We ran PBE+D3(BJ) on trigonal Mo2SSe2Te in P3m1, No. 156 and found that its calculated smallest direct gap is 0.826 eV.
We ran GFN1-xTB (tight binding) on monoclinic GeC5Si2 in Cm, No. 8 (+2% strain applied along the [100] axis) and found that its calculated smallest direct gap is 2.333 eV.
We ran HSEsol on orthorhombic cesium lead tribromide (+2% strain applied along the [100] axis) and found that its calculated smallest direct gap is 3.786 eV.
We ran HSE03 on cubic Sr2ZnMoO6 (+2% strain applied along the [001] axis) and found that its calculated smallest direct gap is 3.470 eV.
When Cs2AuInBr6 in I4/mmm is calculated with AM05, the calculated smallest direct gap is 1.424 eV.
We ran revPBE on cubic LaPbAlTiO6 in F-43m, No. 216 and found that its calculated smallest direct gap is 2.748 eV.
When rhombohedral Fe6TeSe5 in R3, No. 146 (external pressure of 8 GPa) is calculated with LDA (remark: doubtful: the gap is so narrow that the bands may be crossed or inverted), the calculated smallest direct gap is 0.055 eV.
As measured, BeTe (F-43m) has a smallest direct gap of 4.1 eV (zinc blende, 300 K, optical reflection). When zinc-blende beryllium telluride is calculated with RPBE, the calculated smallest direct gap is 3.595 eV.
We ran r2SCAN on trigonal TiSi3O8 in P3m1, No. 156 (biaxially strained by +4.5% in the (10-10) plane, cell otherwise fixed) and found that its calculated smallest direct gap is 4.202 eV.
When trigonal W2Mo2SSe7 in P3m1, No. 156 (-0.8% (0001) biaxial strain) is calculated with PBE0@PBE, the calculated smallest direct gap is 2.249 eV.
When monoclinic InAl4Sb5 in Cm, No. 8 is calculated with HSE06, the calculated smallest direct gap is 1.912 eV.
Measurements on In3PAs2 (alloy, F-43m) find a band gap of 0.7 eV (0 K, transmission edge and photoluminescence). When tetragonal In3PAs2 in I-4m2, No. 119 is calculated with HSE06, the calculated smallest direct gap is 0.740 eV.
When cubic LuNiBi in F-43m, No. 216 (lattice fixed to that of LuNiSb) is calculated with PBE0, the calculated smallest direct gap is 2.268 eV and the largest spin moment on one atom is 0.000 μB.
When trigonal W2SSe3 in P3m1, No. 156 is calculated with HSE06@PBE, the calculated smallest direct gap is 1.861 eV.
When Pb2In2O5 in Ima2 is calculated with PBEsol, the calculated smallest direct gap is 1.268 eV.
We ran TPSS on tetragonal WMoO6 in P4mm, No. 99 and found that its calculated smallest direct gap is 0.305 eV.
We ran r2SCANh on tetragonal Ba2ZrTiO6 in P4/mmm, No. 123 (external pressure of 8 GPa) and found that its calculated smallest direct gap is 3.755 eV.
As measured, PbTe (Fm-3m) has a smallest direct gap of 0.32 eV (rocksalt, 300 K, direct). We ran PBE on rock-salt lead(II) telluride and found that its calculated smallest direct gap is 0.801 eV.
When orthorhombic TlBiCl4 in Cmmm, No. 65 is calculated with GLLB-SC, the calculated smallest direct gap is 3.206 eV.
When tetragonal BaPbZr2O6 in P4/mmm, No. 123 is calculated with PBEsol, the calculated smallest direct gap is 3.305 eV.
When Janus SnSSe in P3m1, No. 156 (+1.5% (0001) biaxial strain) is calculated with PBE+D3(BJ), the calculated smallest direct gap is 0.864 eV.
We ran r2SCANh on HfGeO4 in P-421m and found that its calculated smallest direct gap is 4.156 eV.
We ran HSE06 on an atomically thin sheet of copper tungsten sulfide and found that its calculated smallest direct gap is 2.761 eV.
In experiments on unstrained InP (sphalerite, F-43m), the band gap is 1.35 eV (at Γ). We ran GW (G0W0 from LDA) on zinc-blende indium(III) phosphide (-2% strain applied along the [110] axis) and found that its calculated smallest direct gap is 0.949 eV.
When cubic Sb2Ti2O7 in Fd-3m, No. 227 is calculated with r2SCAN, the calculated smallest direct gap is 2.200 eV.
We ran LDA on monoclinic Ga7AlP3As5 in Cm, No. 8 (-3% strain applied along the [001] axis) and found that its calculated smallest direct gap is 0.595 eV.
In experiments on unstrained GaP (F-43m), the smallest direct gap is 2.78 eV (E0 end point of the alloy series). When zinc-blende gallium(III) phosphide in F-43m, No. 216 (biaxially strained by +2% in the (110) plane, cell otherwise fixed) is calculated with PW91, the calculated smallest direct gap is 1.032 eV.
We ran PBE on trigonal Mg2SSe in P3m1, No. 156 (external pressure of 2 GPa) and found that its calculated smallest direct gap is 2.920 eV.
When orthorhombic Sn2BiNbO6 in Pmm2, No. 25 is calculated with HSE06@PBE, the calculated smallest direct gap is 2.657 eV.
In the lab, unstrained TiO2 (anatase, I41/amd) shows a smallest direct gap of 3.5 eV. We ran GW (G0W0 from PBE) on trigonal titania in P3221, No. 154 (+1.6% (0001) biaxial strain) and found that its calculated smallest direct gap is 5.666 eV.
When tetragonal HfSnSi2O8 in I-4m2, No. 119 is calculated with HSE06@PBE, the calculated smallest direct gap is 4.413 eV.
We ran PBEsol on monoclinic hafnium zirconate in P21, No. 4 (+1.5% (010) biaxial strain) and found that its calculated smallest direct gap is 4.124 eV.